Compound, Space group, Case, experimental value, Method, Theoretical Eg (direct) [eV]
CaSb2HfO6, R3, -, -, HSE, 4.551
ZrO2, Pca21, -, "ZrO2 (monoclinic, P21/c): smallest direct gap = 5.3 eV (electron energy loss spectroscopy)", LDA, 3.900
BiGaO3, Pcca, -, -, HSE, 3.196
BeH2, "I-42d, tetragonal", "under uniaxial strain of -3.6% in the [100] direction, other dimensions fixed", -, RS-DDH, 8.084
Tl2CaI4, "C2/m, monoclinic", -, -, GGA-PBEsol, 2.656
GaIn2Lu2N5, "R-3m, rhombohedral", -, -, HSE, 2.388
orthorhombic ZrSrO3, "Pnma, orthorhombic", sheared by +2.25% between the [010] and [100] axes, -, HISS, 6.159
SiC2O4, "C2/c, monoclinic", -, -, M11, 8.020
Au2Al2SeS3, Cm, -, -, SCAN, 2.442
AgInAt4, I-4, -0.8% biaxial strain in the (001) plane, -, r2SCAN0+SOC, 2.044
Sn3P4, P-43m, on the lattice of Ge3P4, -, HSE, 0.996
InRbSbH, "P3m1, trigonal", cell parameters taken from RbGaSbH, -, HSE, 1.906